DFT results

HISS run on Co2Pt (I4/mmm, no. 139), (1 1 0) face, film 3.7 angstroms in thickness (remark: doubtful: it includes the strain energy of another functional's geometry) finished: γ_surf = 1.49 J/m2
PBEsol run on PbFCl-type cerium(III) oxychloride finished: theoretical bandgap energy = 0.00 eV [experiment: band gap = 3.05 eV (optical)]